- 4H-SiC, Si_{C}^{0} (site 1 of 2), carbon-rich, 32 atoms/cell: PBE+D3 (remark: doubtful: it includes the strain energy of another functional's geometry) formation energy 5.51 eV
- HfZr2N4 (I-42d): r2SCAN meta-GGA bulk modulus 127 GPa
- B4PN3 (P-43m): PET-OMAD-S (machine-learned potential) formation energy -0.65 eV per atom
- InGa2Sb3 (Cm): DFT (PBE) (remark: doubtful: it relaxed to a cell whose proportions differ from the given one's by over 8%) lowest optical phonon at the zone centre (negative if imaginary) 44.63 cm⁻¹
- rock-salt YBi (Fm-3m): DFT (PBE) lattice constant a 6.332 Å, density 7.794 g/cm³, mean distance to the nearest neighbour 3.166 Å, mean distance from Bi to its 6 nearest neighbours 3.166 Å [experiment: a = 6.261 Å]
- ordered GeSe0.5Te0.5 (Cm), (010) surface plane, film thickness 6.1 Å: DFT (PBEsol) ionization potential 4.79 eV
- PdAu (P-6m2), (11-20) surface, 7.0 Å film: PET-OMat-S (machine-learned potential) surface energy 1.21 J/m²
- ordered W0.25Mo0.75S2 (Pmm2), V_{Mo}^{0} (site 1 of 3), supercell of 24 atoms: PBE+D3(BJ) (remark: doubtful: the moment doesn't fit the electron count, so bands are partly filled on this k-mesh) net spin moment of the cell 1.814 μB, largest spin moment on one atom 0.191 μB
- ordered NiGe0.5Si0.5 (Pmn21), (100) surface plane, film thickness 8.5 Å: DFT (PBE) work function 4.65 eV
- Si3Ge2Sn (P3m1), (11-20) surface, 4.0 Å film, hydrogen-capped: DFT (PBEsol) surface energy relative to the bulk and H2 molecules 0.218 J/m²
- Sn3SiGe5C9 (P31m), Bi_{Sn}, 1 in every 6 substituted: r2SCAN+D3(BJ) (remark: doubtful: the moment doesn't fit the electron count, so bands are partly filled on this k-mesh) net spin moment of the cell 0.840 μB, largest spin moment on one atom 0.143 μB
- Li2TaNbO6 (R3): DFT (PBEsol) static dielectric constant 40.8